(H3O)2H2P2O6 (Pccn): theory against experiment

Volume
- lab: 10.03 Å³/atom (diffraction)
- calculated, r²SCAN+rVV10: 9.46 Å³/atom